With BEEF-vdW, we obtain for ZrPd3Au2 in Cmmm an E_f of -0.5 eV/atom.
Calculations on Lu3AgGa2 in P4/mmm with r²SCAN yield an E_f of -0.5 eV/atom.
With LDA, we obtain for RuNiAl2 in Fm-3m, No. 225 (remark: doubtful: it includes the strain energy of another functional's geometry) an E_f of -0.7 eV/atom.
With PBEsol, we obtain for ordered In0.5Ga0.5As0.25P0.75 in Pmm2, No. 25 an E_f of -0.3 eV/atom.
Calculations on RuIr7 in Fm-3m with MS2 yield an E_f of 0.0 eV/atom.
With HSE06, we obtain for CoAgSn4 in P4/mmm, No. 123 (remark: doubtful: it includes the strain energy of another functional's geometry) an E_f of 0.2 eV/atom.
With SOGGA11, we obtain for Sc6In3PN2 in C2/m, No. 12 an E_f of -1.1 eV/atom.
Calculations on Cd2Mg3ZnTe6 in P1, No. 1 with r²SCAN yield an E_f of -0.8 eV/atom.
Calculations on ordered Ta0.625Nb0.375 in P4/mmm, No. 123 with PBEsol yield an E_f of 0.0 eV/atom.
With r²SCAN, we obtain for In2Ga5P7 in I-4m2, No. 119 an E_f of -0.5 eV/atom.
Calculations on FeCo2NiN in P4/mmm, No. 123 with PBEsol yield an E_f of -0.1 eV/atom.
With r²SCAN+rVV10, we obtain for Ca2La2Rh in P4/mmm, No. 123 an E_f of -0.3 eV/atom.
With r²SCAN, we obtain for GaAlNAs in Pmn21 an E_f of -0.4 eV/atom.
With r²SCAN, we obtain for ordered Ba0.5Sr1.5CoPdN in Fmmm, No. 69 an E_f of -0.5 eV/atom.
With r²SCAN, we obtain for CsAuCdTe2 in Cmme an E_f of -0.7 eV/atom.
With LDA, we obtain for GeSb2SeTe3 in R3m an E_f of -0.1 eV/atom.
With optB88-vdW, we obtain for ZrTaV10 in C2/m, No. 12 (remark: doubtful: it includes the strain energy of another functional's geometry) an E_f of 0.1 eV/atom.
Calculations on InHf2Ti in P4/mmm with LDA yield an E_f of -0.1 eV/atom.
With PBEsol, we obtain for Mg3PdGa2Al3 in P-62m, No. 189 an E_f of -0.3 eV/atom.
With BEEF-vdW, we obtain for CuIn2 in P4/mmm, No. 123 an E_f of 0.1 eV/atom.
With PBEsol, we obtain for B20 PtAl in P213 an E_f of -1.1 eV/atom. Measurements on it find a formation enthalpy of -199.9 kJ/mol, or -1.036 eV/atom (quoted from the de Boer and Pretorius compilations).
With r²SCAN, we obtain for ordered GeAs0.5P0.5 in I41md, No. 109 an E_f of 0.1 eV/atom.
With HSE06, we obtain for ZrNb2Pd3Zn6 in Imm2 an E_f of -0.3 eV/atom.
With r²SCAN, we obtain for MgPd2Sn in Fm-3m an E_f of -0.7 eV/atom.
With PBEsol, we obtain for BeZn3Te4 in P-4m2, No. 115 an E_f of -0.4 eV/atom.
With HSE06, we obtain for ordered Ga0.25Al0.25In0.5Sb0.25As0.75 in Pmm2, No. 25 an E_f of -0.4 eV/atom.
Calculations on Hf5VPd4 in Cmmm, No. 65 with PBEsol yield an E_f of -0.4 eV/atom.
With rev-vdW-DF2, we obtain for BaCaSnBi in Pmmm, No. 47 an E_f of -0.7 eV/atom.
With SevenNet-0 (machine-learned potential), we obtain for Ti4Cd3 in P6/mmm, No. 191 an E_f of 0.1 eV/atom.
Calculations on ordered CdS0.5Te0.5 in I41/amd, No. 141 with r²SCAN yield an E_f of -0.5 eV/atom.
Calculations on Ti2Mo2Ru in I4/mmm, No. 139 with rSCAN (remark: doubtful: it includes the strain energy of another functional's geometry) yield an E_f of -0.5 eV/atom.
Calculations on ordered LiMg0.5Zn0.5Bi in P-4m2, No. 115 with HSE06 yield an E_f of -0.4 eV/atom.